orthorhombic antimony telluride (Sb2Te3) in Pnma, 2D sheet, 1-layer slab
functional: revPBE+D3(BJ)
ionization potential: 4.6 eV

sphalerite-type cadmium selenide (1 1 0) surface, 10.8 Å thin film
functional: HSE06@PBE
ionization potential: 6.2 eV
experimental value: CdSe (phase not stated): ionisation energy 6.62 eV (single crystal, (110) face, 1x1 surface)

Lu2Si2O7 in C2/m, (110) surface, 5.3 Å film
functional: AM05
ionization potential: 6.2 eV

double perovskite Cs2AgInF6 (1 1 0) surface, 9.6 Å thin film
functional: HSE06@PBE
ionization potential: 7.7 eV

orthorhombic indium oxychloride (InOCl) in Pmmn, 2D sheet, 2 layers thick
functional: PBE+D3
ionization potential: 7.7 eV

α-PbO2-type germanium dioxide (1 0 0) surface in Pbcn, 6.5 Å thin film
functional: PBEsol
ionization potential: 8.4 eV

rhombohedral carbon (C) in R-3, (10-11) surface plane, slab thickness 13.4 Å, H-passivated
functional: WC
ionization potential: 3.8 eV

rhombohedral LiAgCl2 (11-20) surface in R-3m, 3.7 Å thin film
functional: PBE0@PBE
ionization potential: 8.6 eV

InAl2P3 in P3m1, (11-20) surface, 4.0 Å film
functional: PBE0@PBE
ionization potential: 6.7 eV

wurtzite MgS in P63mc, (10-10) surface, 13.9 Å film
functional: r2SCAN
ionization potential: 6.6 eV

LiBaBi in P-6m2, (11-20) surface, 9.7 Å film
functional: PBE+rVV10L
ionization potential: 2.8 eV

monoclinic ordered GeS0.5Se0.5 in P2_1/m, 2D sheet, 1-layer slab
functional: LDA
ionization potential: 4.9 eV
experimental value: GeS0.5Se0.5 (alloy, Pnma): ionisation energy 5.6 eV (XPS)

stishovite (SiO2) in P42/mnm, (100) surface, 12.7 Å film
functional: r2SCAN+D3(BJ)
ionization potential: 9.0 eV
experimental value: SiO2 (amorphous): ionisation energy 9.4 eV

monoclinic MgSnO2 (0 1 0) surface in P2_1/m, 7.1 Å thin film
functional: HSE06@PBE
ionization potential: 5.3 eV

tetragonal ordered Ge0.5Si0.5O2 (0 0 1) surface in P-42_1m, 5.6 Å thin film
functional: PBEsol
ionization potential: 8.1 eV

1T-hafnium diselenide in P-3m1, 2D sheet, 4 layers thick
functional: PBE0@PBE
ionization potential: 6.2 eV